Computed values

hexagonal AlIr2SnZr2 (P-6m2, hexagonal)
functional: r2SCAN+rVV10
remark: doubtful: it includes the strain energy of another functional's geometry
heat of formation: -0.78 eV/atom

rhombohedral GaP (gallium monophosphide) (R-3m, rhombohedral)
functional: PBEsol
lowest zone-center optical phonon frequency (negative if imaginary): 70.73 cm⁻¹

MnFe2Pt2Ni (P4/mmm)
functional: revTPSS
remark: not the ground state
DOS within ~0.2 eV of EF: 0.822 states/eV per atom
spin polarisation of the electronic states near the Fermi level: -54.74 %
largest single-site spin moment (m_max): 3.713 μ_B

tetragonal BaFe2O6Sr (P4/mmm, tetragonal), parallel spins
functional: PBEsol
calculated bandgap energy: 0.00 eV

orthorhombic Co4Ge4Ta3 (Immm, orthorhombic)
functional: r2SCAN
density ρ: 11.82 g/cc
nearest-neighbor distance averaged over all atoms: 2.409 Å
a-axis length: 3.750 Å
unit cell dimension b: 6.464 Å
c-axis length: 12.39 Å
mean first-shell distance at the Ta site: 2.740 Å

rhombohedral Ag3KLiNaP2 (R3m, rhombohedral)
functional: PET-MAD-S 1.6+D3(BJ) (machine-learned potential)
heat of formation: -0.34 eV/atom

cubic CrS2 (chromium disulfide) (Fd-3m, cubic)
functional: LDA
calculated bandgap energy: 0.00 eV

tetragonal AgLiO4W (I-4, tetragonal)
functional: HSE06
heat of formation: -1.76 eV/atom

hexagonal InNi3, -1.6% uniaxial deformation along [0001]
functional: HSEsol
DOS within ~0.2 eV of EF: 0.376 states/eV per atom
spin polarisation of the electronic states near the Fermi level: -29.13 %
largest single-site spin moment (m_max): 0.626 μ_B

orthorhombic Cu2GeS3 (copper germanium sulphide) (Imm2, orthorhombic), +3% biaxial strain parallel to (100)
functional: WC
calculated bandgap energy: 0.00 eV
experiment: unstrained Cu2GeS3 (Cc): band gap 1.59 eV (exciton photoluminescence)

orthorhombic Na2FeO4 (sodium ferrate(VI)) (Cmcm, orthorhombic)
functional: PBEsol
heat of formation: -1.38 eV/atom
experiment: Na2FeO4 (phase not stated): formation enthalpy -251 kcal/mol

monoclinic Pb3Se2Te (P2/m, monoclinic)
functional: PBEsol
volume per atom: 30.1 A^3/atom